Simulation summary

rock-salt PbTe
functional: LDA
atomic volume: 32.1 Å3/atom
experiment: volume 33.61 Å³/atom (298 K, diffraction)